AsO2 (P21, No. 4)
functional: r2SCAN+rVV10
bulk modulus K: 26 GPa

HfNa2NbO12PSi2 (Cc, No. 9)
functional: r2SCAN
bulk modulus K: 97 GPa

O4PdZr (P2/c, No. 13)
functional: r2SCAN
bulk modulus K: 191 GPa

MnAs2O6 (P-31m)
functional: r2SCAN+U
bulk modulus K: 153 GPa

C6Ga3Hf9InSbZr (P3m1, No. 156)
functional: r2SCAN
bulk modulus K: 140 GPa

AlCo3Fe2 (P-3m1, No. 164)
functional: r2SCAN
bulk modulus K: 203 GPa

delafossite CoCuO2
functional: r2SCAN
bulk modulus K: 206 GPa

B2ISc2 (P63/mmc, No. 194)
functional: r2SCAN
bulk modulus K: 103 GPa

Li2CaTiO4 (I-42m)
functional: r2SCAN
bulk modulus K: 86 GPa

Cr3MoO6 (R3, No. 146)
functional: r2SCAN+U
bulk modulus K: 222 GPa

B2Mo4Si (Cmmm, No. 65)
functional: r2SCAN
bulk modulus K: 284 GPa

TiCd3 (P63/mmc)
functional: r2SCAN
bulk modulus K: 72 GPa

CdAl4As2S4 (C222)
functional: r2SCAN+rVV10
bulk modulus K: 52 GPa

S2Se14TlV8 (P2/m, No. 10)
functional: r2SCAN
bulk modulus K: 19 GPa

HgB4As4S (I-4)
functional: r2SCAN+rVV10
bulk modulus K: 108 GPa

AsGeMn4 (P4mm, No. 99)
functional: r2SCAN
bulk modulus K: 68 GPa

NaCuO2 (C2/m)
functional: PBEsol
bulk modulus K: 69 GPa

TlS (C2/c)
functional: r2SCAN+rVV10
bulk modulus K: 26 GPa
measured: TlS (TlSe type (TlS I), I4/mcm): bulk modulus = 29 GPa (polycrystal, 298 K, high-pressure X-ray diffraction)

orthorhombic GeN2Zn (Pna21, No. 33)
functional: r2SCAN+rVV10
bulk modulus K: 190 GPa

B2O5Ra2 (P21/c, No. 14)
functional: r2SCAN
bulk modulus K: 58 GPa

scheelite-type LuO4V
functional: r2SCAN+U
bulk modulus K: 166 GPa
measured: LuO4V (I41/amd): bulk modulus = 147 GPa (powder, high-pressure X-ray diffraction in methanol-ethanol)

WMoSe2S2 (Pmma)
functional: r2SCAN+rVV10
bulk modulus K: 54 GPa

Ag4LiS10Tl5 (Pc, No. 7)
functional: r2SCAN+rVV10
bulk modulus K: 51 GPa

In31MoS8Se40 (P1, No. 1)
functional: r2SCAN+rVV10
bulk modulus K: 43 GPa

In2Se4Zn (I-4, No. 82)
functional: r2SCAN+rVV10
bulk modulus K: 39 GPa

AsSc3Se3 (I4132, No. 214)
functional: r2SCAN+rVV10
bulk modulus K: 63 GPa

SeSiU (I4/mmm, No. 139)
functional: r2SCAN
bulk modulus K: 85 GPa

AlErSc (I4/mmm, No. 139)
functional: r2SCAN
bulk modulus K: 64 GPa

GaNiPr (Pnma, No. 62)
functional: r2SCAN
bulk modulus K: 83 GPa

SrNd2Os3Si9 (Cm)
functional: r2SCAN
bulk modulus K: 120 GPa

Ge5Pt2 (C2/c, No. 15)
functional: r2SCAN
bulk modulus K: 123 GPa

epsilon-FeSi (P213)
functional: r2SCAN
bulk modulus K: 197 GPa
measured: bulk modulus = 176 GPa (B20, single crystal, single-crystal X-ray diffraction)